First-principles data

Crystal & Space group & Case & lab value & Method & Remark & Result \\
\hline
metallic silver (Ag) & - & - & longitudinal speed of sound 3640 m/s (fcc, 293 K), transverse speed of sound 1.6 km/s (0.99 fine), Debye temperature 225 K (bulk) & revPBE & - & longitudinal speed of sound 3.39 km/s; transverse speed of sound 1.59 km/s; Debye temperature 199 K \\
CaTa2O6 & Pnma & - & volume 12.41 Å³/atom (diffraction) & BLYP & - & volume 13.1 Å³ per atom \\
Nb2AlC MAX phase & P63/mmc & - & - & r2SCANh & - & volume 14.5 Å³ per atom \\
tetraboron carbide (B₄C) & Cm & - & B4C (R-3m): shear modulus 183 GPa (ceramic, sintered and HIPed, porosity below 0.5%, 22.5 mass% C (slight carbon excess)), Young's modulus 450 GPa (technical ceramic), Poisson's ratio 0.21 & optB88-vdW & - & isotropic shear modulus 201 GPa; isotropic Young's modulus 470 GPa; isotropic Poisson's ratio 0.169 \\
SbF3 & Ama2 & - & volume 16.76 Å³/atom (diffraction) & vdW-DF2 & - & volume 17.3 Å³ per atom \\
strontium boride (SrB₆) & Pm3̄m & - & a = 4.19 Å (cubic hexaboride) & AM05 & - & lattice constant a 4.174 Å \\
Be3Mn4Si3O12S & P-43n & - & a = 8.291 Å (helvite) & SCAN & - & lattice constant a 8.238 Å \\
EuIrGe3 & I4mm & - & bulk modulus 101.4 GPa (powder, synchrotron XRD in neon) & r2SCAN+rVV10 & - & bulk modulus 107 GPa \\
vacancy-ordered double perovskite rubidium hexabromotellurate(IV) & - & - & a = 10.774 Å (synchrotron powder X-ray diffraction) & HSE06 hybrid DFT & - & lattice constant a 10.987 Å \\
minium (trilead tetraoxide) & - & - & volume 18.20 Å³/atom (293 K, diffraction) & PBE+D3 & - & volume 18.9 Å³ per atom \\
hexagonal tantalum diboride & - & - & Debye temperature 545 K & r2SCAN+D4 & - & longitudinal speed of sound 6.98 km/s; transverse speed of sound 4.13 km/s; Debye temperature 652 K \\
rock-salt indium(II) telluride & - & - & - & r2SCAN+D4 & without LO-TO splitting & highest zone-center phonon 86 cm⁻¹ \\
sphene (calcium titanosilicate) & C2/c & - & bulk modulus 131.4 GPa (titanite structure, A2/a, isothermal, high-pressure phase, fit to data above 3.6 GPa, K' fixed at 4, high-pressure X-ray diffraction) & PET-OMAD, Reuss's bound at 300 K, on a structure that the potential relaxed and DFT didn't & - & bulk modulus 115 GPa \\
alpha-MoSi2 & I4/mmm & - & a = 3.2, c = 7.861 Å (tetragonal CaC2 type) & vdW-DF2 & - & lattice constant a 3.289 Å; lattice constant c 8.005 Å \\
cobalt(II,III) sulfide (Co₃S₄) & Fd3̄m & - & - & vdW-DF3-opt2 & - & spin moment of Co 0.00 μB \\
L12 ErPt₃ & - & - & volume 16.63 Å³/atom (diffraction) & PBE+D3 & - & volume 16.6 Å³ per atom \\
orthorhombic bismuth orthotantalate & - & - & BiTaO4 (P-1): band gap 3.06 eV (powder, UV-vis diffuse reflectance) & r2SCAN, corrected for spin-orbit coupling & - & calculated least direct gap 3.27 eV \\
smithsonite (zinc(II) carbonate) & - & - & - & HSE06 hybrid DFT & - & calculated band gap 5.78 eV \\
K₂CuIn₃Se₆ & C2/c & based on the r²SCAN-rVV10 crystal structure & - & HISS & - & calculated least direct gap 2.25 eV \\
Cs2AgF4 & Cmce & - & - & HSE06 hybrid DFT & - & lattice constant a 14.256 Å; lattice constant b 6.598 Å; lattice constant c 6.598 Å \\
CdCl2-type nickelous iodide & R3̄m & - & formation enthalpy -0.324 eV/atom (298 K) & LAK & - & formation energy -0.41 eV per atom \\
La3CuGeSe7 & P63 & - & a = 10.725 Å (hexagonal) & PBE0 & - & lattice constant a 10.770 Å; lattice constant c 6.164 Å \\
hauerite (manganese disulphide) & - & - & a = 6.11 Å (pyrite) & HSEsol & - & lattice constant a 6.029 Å \\
spinel zinc cobaltite & - & - & - & HSE06+D3 & - & formation energy -1.49 eV per atom \\
FeGa3 & P42/mnm & - & Debye temperature 382 K (single crystal, calorimetric, T^3 term of heat capacity below 3 K) & DFT (PBE) & - & longitudinal speed of sound 5.31 km/s; transverse speed of sound 3.12 km/s; Debye temperature 406 K \\
NaCaB₅O₆(OH)₆·5H₂O & P1̄ & - & volume 8.61 Å³/atom (diffraction) & revTPSS & - & volume 8.7 Å³ per atom \\
monazite cerous phosphate & - & - & - & r2SCAN+rVV10 & - & elastic constant C33 202 GPa; elastic constant C44 52.8 GPa; elastic constant C66 47.4 GPa \\
cubic barium metastannate & - & - & - & r2SCAN meta-GGA & - & formation energy -2.46 eV per atom \\
dimanganese silicate (Mn₂SiO₄) & Pnma & - & - & optB88-vdW & in its own antiferromagnetic order & magnetic moment 0.00 μB per atom \\
Ag₂Nb(S₂)(P₂S₆) & Pnma & at the r2SCAN geometry & - & PBE0 & - & calculated band gap 3.37 eV \\
MgNb2O6 & Pbcn & - & a = 14.188, b = 5.7, c = 5.033 Å (diffraction, on the paper's own axes) & r2SCAN0 & - & lattice constant a 14.141 Å; lattice constant b 5.668 Å; lattice constant c 4.998 Å \\
orthorhombic perovskite lanthanum gallium oxide & - & - & bulk modulus 165 GPa (second-order Birch-Murnaghan fit to published V-P data) & revPBE+D3 & - & bulk modulus 160 GPa \\